DFT results

Calculations on zinc-blende GaP (space group F-43m) (-2.25% biaxial strain in the (001) plane) with GW (G0W0 from PBE) yield a theoretical E_gap of 1.82 eV. Measurements on unstrained GaP (zincblende, F-43m) find a band gap of 2.3 eV (300 K).
With DFT (PBEsol), we obtain for AlSb (space group F-43m) a VRH Poisson's ratio of 0.271, an estimated Vickers hardness (empirical correlation) of 4.407 GPa, a longitudinal acoustic velocity (polycrystalline average) of 4.684 km s⁻¹, a v_t (polycrystal) of 2.625 km s⁻¹ and an elastic Debye temperature θ_D of 282.6 K. Experimentally, it has a Poisson's ratio of 0.26 (polycrystal, 298 K), a Knoop hardness of 4 GPa, a longitudinal speed of sound of 4.85 km/s (298 K), a transverse speed of sound of 2.84 km/s and a Debye temperature of 292 K.
Calculations on fluorite-type AuGa2 with DFT (r2SCAN) yield an average DOS within approximately ±0.2 eV of the Fermi level of 0.292 states/eV per atom and a Fermi-surface average of v_F of 11.62 10⁵ m/s.
With DFT (PBEsol), we obtain for InP ([111] axis strained uniaxially by -1%) a volume per atom of 25.2 Å^3/atom. As measured, unstrained InP (F-43m) has a volume of 25.03 Å³/atom (diffraction).
Calculations on W with DFT (PBEsol) yield an average DOS within approximately ±0.4 eV of the Fermi level of 0.483 states/eV per atom, a Hill-averaged shear modulus G_H of 156.5 GPa, an E_Hill of 404.7 GPa, an elastic constant C11 of 546.2 GPa, an elastic constant C12 of 215.2 GPa and an elastic constant C44 of 150.8 GPa. As measured, it has a shear modulus of 160.6 GPa (293 K), a Young's modulus of 410 GPa (bcc), a C11 of 521 GPa (single crystal), a C12 of 207 GPa (single crystal) and a C44 of 152 GPa (cubic, single crystal).
Calculations on Ga2AlNAs2 (space group I-4m2) with PET-MAD-S 1.6 (machine-learned potential) yield a volume per atom of 18.5 Å^3/atom.
Calculations on zinc-blende ZnSe (space group F-43m) with DFT (PBEsol) (remark: without LO-TO splitting) yield a top zone-centre optical mode of 210 cm^-1. Experimentally, it has a highest zone-centre phonon of 205 cm⁻¹ (zinc blende, powder, 300 K, Raman scattering).
Calculations on 4H-Ag (space group P63/mmc) (started as P63/mmc) with DFT (PBEsol) yield a volume per atom of 16.7 Å^3/atom. Experimentally, it has a volume of 18.04 Å³/atom (diffraction).
With Stillinger-Weber (force field), we obtain for wurtzite ZnS (space group P63mc) ([0001] axis strained uniaxially by +0.8%) a volume per atom of 19.8 Å^3/atom. In the lab, unstrained ZnS (P63mc) shows a volume of 19.81 Å³/atom (diffraction).
With DFT-LDA, we obtain for antifluorite Li2Se (space group Fm-3m) (+1% biaxial strain in the (111) plane) a theoretical direct band gap of 3.205 eV.
Calculations on rock-salt CaO (space group Fm-3m) (-0.8% uniaxial strain along [111]) with DFT (PBEsol) yield a volume per atom of 13.6 Å^3/atom. In experiments on unstrained CaO (Fm-3m), the volume is 13.92 Å³/atom (300 K, diffraction).
Calculations on NiAs-type SnCu (space group P63/mmc) ((0001) plane strained biaxially by -1.2%) with DFT (PBE) yield a volume per atom of 19.5 Å^3/atom. As measured, unstrained SnCu (P63/mmc) has a volume of 19.33 Å³/atom (diffraction).
Calculations on cubic BAs ((111) plane strained biaxially by -0.8%) with DFT (PBEsol) yield a CBM effective mass of 0.29 m_e.
With DFT (PBE), we obtain for Ga2AlAs2Sb (space group I-4m2) a volume per atom of 25.7 Å^3/atom.
Calculations on TiNiSb (space group F-43m) with DFT-LDA yield a formation energy of -0.58 eV atom⁻¹.
With DFT (PBEsol), we obtain for Mo2AsP (space group P-6m2) an electron-phonon resistivity at 300 K of 12.5 uOhm cm.